| Compound | Symmetry | System | Method | Remark | Result | experimental value |
|---|---|---|---|---|---|---|
| Sn3Ti2S7Se3 | P3m1, no. 156 | +1.5% [11-20] uniaxial strain | revPBE0 | doubtful: the cells may differ in a second way, such as a distortion that only some of them made, so their differences needn't come from the stated change | calculated smallest direct gap 1.681 eV | - |
| FrBe2BO3F2 | R32 | -1% biaxial strain in the (0001) plane | DFT-PBEsol | - | calculated smallest direct gap 5.529 eV | - |
| ordered MgSe0.5Te0.5 | P3m1, no. 156 | biaxially strained by -1% in the (0001) plane | B1WC | - | calculated smallest direct gap 2.585 eV | - |
| WZnSrBaO6 | F-43m, no. 216 | - | DFT-HSE06 | - | calculated smallest direct gap 4.658 eV | WZnSrBaO6 (Fm-3m): band gap = 3.5 eV (powder, 295 K, diffuse reflectance) |
| RbCsTe | P4/nmm, no. 129 | biaxially strained by -3% in the (001) plane | DFT-HSE06 | - | calculated smallest direct gap 2.652 eV | - |
| AlTaO4 (aluminum tantalate) | F-43m, no. 216 | keeping the AlVO4 lattice | DFT-PBEsol | - | calculated smallest direct gap 5.158 eV | - |
| Be2RbBO3F2 | R32, no. 155 | keeping the KBe2BO3F2 lattice | HSE06@PBE | - | calculated smallest direct gap 8.300 eV | unstrained Be2RbBO3F2 (R32): optical gap = 8.18 eV (UV absorption edge) |
| TiSi3O8 | P-4 | - | HISS | - | calculated smallest direct gap 7.268 eV | - |
| InMgBr2Cl | P4/mmm, no. 123 | uniaxial ε_[110] = +3%, ε_⊥ = 0 | revM11 | doubtful: the run may have ended in a false, metastable or unconverged electronic or spin state | calculated smallest direct gap 8.255 eV | - |
| BeS (beryllium sulfide) | P-3m1, no. 164 | biaxially strained by -3% in the (0001) plane | DFT (LDA) | - | calculated smallest direct gap 4.746 eV | - |
| InScTeS5 | P1, no. 1 | - | DFT-HSE06 | - | calculated smallest direct gap 2.771 eV; shear modulus (Hill average) 9.63 GPa; Young's modulus (Hill average) 24.34 GPa; Poisson's ratio (Hill average) 0.263; longitudinal speed of sound in a polycrystal 3.079 km/s; transverse speed of sound in a polycrystal 1.745 km/s | - |
| Pt2Ti2GeC | R3m, no. 160 | - | EV93 | - | calculated smallest direct gap 0.783 eV | - |
| In3As2Sb | Cmc2_1, no. 36 | - | DFT-HSE06 | - | calculated smallest direct gap 0.183 eV | - |
| CdAg2GeS4 | I-42m, no. 121 | +2% [100] uniaxial strain | GLLB-SC | - | calculated smallest direct gap 1.526 eV | unstrained CdAg2GeS4 (orthorhombic, Pna2_1, Pna21): band gap = 2.32 eV |
| half-Heusler BiCoZr | - | -2% [110] uniaxial strain | DFT-HSE06 | - | calculated smallest direct gap 2.141 eV | - |
| TlRb2I3 | Immm, no. 71 | biaxially strained by -0.75% in the (001) plane | GW (G0W0@HSE06) | - | calculated smallest direct gap 5.529 eV | - |